Calculated properties

Zn2(BO3)(OH) [P21, #4]
functional: HSE06 hybrid DFT
calculated min. direct gap: 5.14 eV
observed: band gap = 5.33 eV (powder, 295 K, diffuse reflectance)

TmMg4Ir5 [P4/m]
functional: r2SCAN meta-GGA
remark: 4f moments left out
magnetic moment: 0.00 Bohr magnetons per atom

Ba3TeF4 [P4/mmm]
functional: r²SCAN+rVV10
mass density: 5.37 g cm⁻³
energy above the lowest-energy combination of other phases: 2 meV per atom
cohesive energy per atom: 5.30 eV/atom

Sr2Bi2O5 [Pnma, #62]
functional: r2SCAN meta-GGA
ε_∞ (r2SCAN): 4.13

Cu2ZnTcO6 [P-1]
functional: r2SCAN meta-GGA
E_f: -1.16 eV/atom

PtZnPb [Pnma]
functional: r2SCAN meta-GGA
mass density: 13.44 g cm⁻³
energy above the lowest-energy combination of other phases: 129 meV per atom
cohesive energy per atom: 3.62 eV/atom
electronic density of states at the Fermi level N(E_F): 0.37 per eV per atom

K2ZnMnF6 [P4/mmm, #123]
functional: r²SCAN with spin-orbit coupling in second variation
orbital magnetic moment of the most magnetic atom (r2SCAN): 0.000 Bohr magnetons

Zr2Tl3C [P63/mmc, #194]
functional: r2SCAN meta-GGA
E_f: -0.39 eV/atom

HfGeTe4 [Cmc21, #36]
functional: r²SCAN+rVV10
K_0: 29 GPa

SnGeTe2 [R3m, #160]
functional: HSE06 with spin-orbit coupling
offset of the lowest direct bandgap above the fundamental bandgap (HSE06 hybrid functional with spin–orbit interaction): 0.24 eV
decrease in the HSE06 bandgap on including SOC: 0.17 eV

BiCdO2Br [Cmcm, #63]
functional: r²SCAN+D4
calculated E_g: 2.26 eV
observed: BiCdO2Br (alloy, I4/mmm): band gap = 2.76 eV (nanostructure, diffuse reflectance)

MgNiFeO4 [Imma, #74]
functional: r²SCAN+U
average volume per atom: 10.5 Å3/atom

CsScO2 [Fd-3m, #227]
functional: r2SCAN meta-GGA
average volume per atom: 22.9 Å3/atom

Li8Sr [Fm-3m, #225]
functional: r2SCAN meta-GGA
mass density: 1.03 g cm⁻³
cohesive energy per atom: 1.54 eV/atom
electronic density of states at the Fermi level N(E_F): 0.486 per eV per atom

BaInHO2 [P4/mmm, #123]
functional: r2SCAN meta-GGA
mass density: 6.54 g cm⁻³
energy above the lowest-energy combination of other phases: 82 meV per atom

Cs4Au2O [I-42m, #121]
functional: DD-RSH-CAM with spin-orbit coupling
calculated DD-RSH-CAM direct–fundamental gap difference E_g,dir − E_g: 0.00 eV

NbTe2Br6 [P-1, #2]
functional: r²SCAN+rVV10
calculated E_g: 0.97 eV

copper iron diselenide (CuFeSe2) [P-42m, #111]
functional: GGA-PBE
largest site-resolved magnetic moment: 3.01 Bohr magnetons
saturation magnetization: 0.00 T
magnitude of the spin polarisation P at the Fermi energy: 0.0 %
lowest energy among non-FM spin configurations, referenced to FM: -416 meV per magnetic atom

T′-La2CuO4 [I4/mmm], double counting: following, kelvin: 600
functional: PBEsol+DMFT at 600 K, paramagnetic
largest long-lived local moment along one axis in paramagnetic DMFT: 0.2 Bohr magnetons
largest DMFT instantaneous local moment m_inst along the spin quantisation axis: 0.73 Bohr magnetons

disilicon dinitride oxide (Si2ON2) [I4/m, #87], spin-paired calculation
functional: r2SCAN meta-GGA
average volume per atom: 12.9 Å3/atom
observed: Si2ON2 (Cmc21): volume = 11.81 Å³/atom (diffraction)

TlTiB2O5F [Cc, #9]
functional: r2SCAN meta-GGA
magnetic moment: 0.00 Bohr magnetons per atom

FeCoP [F-43m, #216]
functional: r2SCAN meta-GGA
average volume per atom: 12.6 Å3/atom

Li2SrP4O12 [C2, #5]
functional: HSE06 hybrid DFT
calculated E_g: 7.36 eV

MgVReO7 [R3, #146]
functional: r²SCAN+U
magnetic moment: 0.00 Bohr magnetons per atom

tungsten(V) fluoride (WF5) [C2/c, #15]
functional: r²SCAN+U+rVV10
mass density: 5.88 g cm⁻³
energy above the lowest-energy combination of other phases: 56 meV per atom

NaMnF3 [R3m]
functional: r²SCAN+U, by a search for non-collinear orders
total magnetization from a noncollinear calculation: 0.00 μB per formula unit

Ta5Ge3 [I4/mcm, #140]
functional: r2SCAN meta-GGA
E_f: -0.40 eV/atom

PuFe4P12 [Im-3, #204]
functional: r2SCAN meta-GGA
E_f: -0.56 eV/atom

Cs2CuIrBr6 [Fm-3m]
functional: r²SCAN+rVV10
mass density: 5.94 g cm⁻³
energy above the lowest-energy combination of other phases: 72 meV per atom
cohesive energy per atom: 3.24 eV/atom

lead silicofluoride (PbSiF6) [R-3, #148]
functional: r2SCAN meta-GGA
E_f: -3.15 eV/atom

Ca7YIr2 [Fd-3m]
functional: GGA-PBE
calculated E_g: 0.00 eV

Tl2MnF5·H2O [Cmcm, #63]
functional: r²SCAN+U+rVV10
largest site-resolved magnetic moment: 3.28 Bohr magnetons
saturation magnetization: 0.00 T
lowest energy among non-FM spin configurations, referenced to FM: -40 meV per magnetic atom